{"formula": "GeSb2S2Te2", "sg": "R3m", "case": "2D sheet, 1L", "xc": "rVV10", "remark": "doubtful", "electron affinity (EA) [eV]": 5.58}
{"formula": "stishovite (SiO2)", "sg": "P42/mnm", "case": "(100) surface, 8.4 Å film", "xc": "r2SCAN", "electron affinity (EA) [eV]": 3.53, "lab value": "SiO2 (phase not stated): electron affinity 0.9 eV"}
{"formula": "ordered Sn0.5Ge0.5S", "sg": "Pmc21", "case": "2D sheet, N = 3 layers", "xc": "HSE06@PBE", "remark": "doubtful", "electron affinity (EA) [eV]": 4.11}
{"formula": "1T-HfS2", "sg": "P-3m1", "case": "sheet, 3 layers", "xc": "PBE", "electron affinity (EA) [eV]": 5.30}
{"formula": "K2NaAlAs2(010) surface", "sg": "Ibam", "case": "film 22.7 angstroms in thickness", "xc": "PBE", "electron affinity (EA) [eV]": 1.24}
{"formula": "rock-salt tin selenide(001) surface", "sg": "Fm-3m", "case": "film 9.0 angstroms in thickness", "xc": "PBEsol", "electron affinity (EA) [eV]": 3.88, "lab value": "SnSe (orthorhombic (GeS-type, Pnma)): electron affinity 4.03 eV ((100) face, photoemission plus optical absorption)"}
{"formula": "ordered Ga0.5Al0.5As(010) surface", "sg": "Pmc21", "case": "film 20.8 angstroms in thickness", "xc": "PBEsol", "electron affinity (EA) [eV]": 3.98}
{"formula": "GaAlNAs", "sg": "P3m1", "case": "(11-20) surface, 3.6 Å film", "xc": "PBE", "electron affinity (EA) [eV]": 3.05}
{"formula": "zinc germanium nitride(11-20) surface", "sg": "R3m", "case": "film 4.8 angstroms in thickness", "xc": "LDA+U", "electron affinity (EA) [eV]": 5.50}
{"formula": "LaYO3", "sg": "P3m1", "case": "(11-20) surface, 7.6 Å film", "xc": "LDA", "electron affinity (EA) [eV]": 1.61}
{"formula": "SiCO4", "sg": "Cc", "case": "(010) surface, 3.9 Å film", "xc": "PBE", "electron affinity (EA) [eV]": 2.20}
{"formula": "InAlPAs", "sg": "R3m", "case": "(11-20) surface, 8.2 Å film", "xc": "PBE", "electron affinity (EA) [eV]": 3.95}
{"formula": "Al4BiAs2Sb(11-20) surface", "sg": "R3m", "case": "film 8.5 angstroms in thickness", "xc": "PBE", "electron affinity (EA) [eV]": 4.03}
{"formula": "Y2O3", "sg": "R-3c", "case": "(0001) surface, 7.6 Å film", "xc": "PBE", "electron affinity (EA) [eV]": 1.37, "lab value": "Y2O3 (Ia-3): electron affinity 1.84 eV"}
{"formula": "4H-SnS2", "sg": "P63mc", "case": "sheet, 2 layers", "xc": "PBE+D3(BJ)", "electron affinity (EA) [eV]": 5.26, "lab value": "SnS2 (P-3m1): electron affinity 4.2 eV"}
{"formula": "AgPS3(110) surface", "sg": "C2/m", "case": "film 17.0 angstroms in thickness", "xc": "PBE+D3", "electron affinity (EA) [eV]": 4.31}
{"formula": "ordered AlP0.5As0.5(11-20) surface", "sg": "R3m", "case": "film 7.9 angstroms in thickness", "xc": "LDA", "electron affinity (EA) [eV]": 4.58}
{"formula": "Zr2S2SeTe", "sg": "Pm", "case": "2D sheet, N = 2 layers", "xc": "r2SCAN+D3(BJ)-ATM", "electron affinity (EA) [eV]": 5.05}
{"formula": "potassium tetrafluoroaluminate(100) surface", "sg": "I-4m2", "case": "film 7.3 angstroms in thickness", "xc": "PBEsol", "electron affinity (EA) [eV]": 2.51}
{"formula": "tungsten disulfide", "case": "2D sheet", "xc": "vdW-DF-cx", "electron affinity (EA) [eV]": 3.97}
{"formula": "boron phosphide", "sg": "P63/mmc", "case": "2D sheet, N = 3 layers", "xc": "r2SCAN", "electron affinity (EA) [eV]": 4.87}
{"formula": "PtGeO3(010) surface", "sg": "Cc", "case": "film 5.9 angstroms in thickness", "xc": "r2SCAN", "electron affinity (EA) [eV]": 5.49}
{"formula": "GaAl2As3(010) surface", "sg": "Imm2", "case": "film 18.1 angstroms in thickness", "xc": "PBE+D4", "electron affinity (EA) [eV]": 4.00}
{"formula": "Hf2Se3S", "case": "sheet", "xc": "LDA", "electron affinity (EA) [eV]": 5.34}